At the HSE06 level, Ti6C3S2 (C2/m) (+1% biaxial strain in the (100) plane) shows a computed energy gap of 0.00 eV.

According to PBEsol, In3Al3P4As2 (P3m1) (+3% biaxial strain in the (0001) plane) has a computed energy gap of 0.84 eV.

According to HSE06, chalcopyrite cadmium germanium diarsenide (at 0.5 GPa) has a computed energy gap of 0.53 eV. When CdGeAs2 (I-42d) at ambient pressure is measured, the band gap is 0.53 eV.

At the r2SCAN level, SrTiV2O8 (P-3m1) (started as P-3) shows a computed energy gap of 2.66 eV.

At the HSE06 level, La6AgAuO12 (C2/m) (-4.5% biaxial strain in the (001) plane, other dimensions held) shows a computed energy gap of 2.94 eV.

According to r2SCAN, In3Ga3P5As (P3m1) (-1% uniaxial strain along [1-100]) has a computed energy gap of 1.00 eV.

According to WC, Sr2YO3 (P-3m1) (P-3m1 order with 17% unlike pairs) has a computed energy gap of 0.00 eV.

According to SG4, SrSn3Ti4O12 (Amm2) (-1.5% uniaxial strain along [010], other dimensions held) has a computed energy gap of 1.20 eV.

At the HSE06 level, IrCu4Al2 (R-3m) shows a computed energy gap of 0.00 eV.

According to PBEsol, Ni2CuIn2 (P-3m1) (-1.5% biaxial strain in the (0001) plane) has a computed energy gap of 0.00 eV.

According to HISS, PtPdNiSi3 (Pm) has a computed energy gap of 0.00 eV.

According to vdW-DF, Mg3Sc2Co2 (C2/m) (-0.8% uniaxial strain along [001]) has a computed energy gap of 0.00 eV.

At the HISS level, FeCo (Pnma) shows a computed energy gap of 0.00 eV. When FeCo (phase not stated) is measured, the band gap is 0 eV (metallic, no gap).

According to r2SCAN+rVV10, CaNiF6 (R-3) has a computed energy gap of 2.34 eV.

At the HSE06 level, InAlPAs (P3m1) (+3% uniaxial strain along [1-100]) shows a computed energy gap of 1.44 eV.

At the r2SCAN level, InGa3N4 (R3m) shows a computed energy gap of 0.91 eV. As measured, InGa3N4 (alloy, P63mc) has a band gap of 2.55 eV (film, 105 nm, 295 K, optical transmission).

At the PBEsol+DMFT level, 2H-copper(I) chromite (-0.75% biaxial strain in the (0001) plane) shows a computed energy gap of 1.91 eV. When unstrained CuCrO2 (R-3m) is measured, the band gap is 3.2 eV.

At the r2SCAN+D3(BJ) level, AlInSe3 (R3m) shows a computed energy gap of 1.67 eV.

At the PBEsol level, Cu3AsSeS3 (Ama2) shows a computed energy gap of 0.00 eV.

At the PBEsol+SOC level, CrVZrN3 (P3m1) shows a computed energy gap of 0.00 eV.

According to OFR2, vanadium(IV) sulfide (Pa-3) has a computed energy gap of 0.79 eV.

According to HSE06, dinickel orthosilicate (Fd-3m) (+2% biaxial strain in the (001) plane) has a computed energy gap of 4.49 eV.

According to PBEsol, Au4SrAs2 (R-3m) has a computed energy gap of 0.00 eV.

According to HSE06, cubic cadmium(II) selenide (F-43m) (+0.75% uniaxial strain along [111]) has a computed energy gap of 1.47 eV. When unstrained CdSe (sphalerite, F-43m) is measured, the band gap is 1.7 eV (300 K, direct).